Compound; Space group; measured; Method; Volume [Å³/atom]
hexagonal MoP; -; volume 14.35 Å³/atom (diffraction); optB88-vdW; 14.8
TaC; #189; TaC (Fm-3m): volume 11.04 Å³/atom (diffraction); PBE; 12.2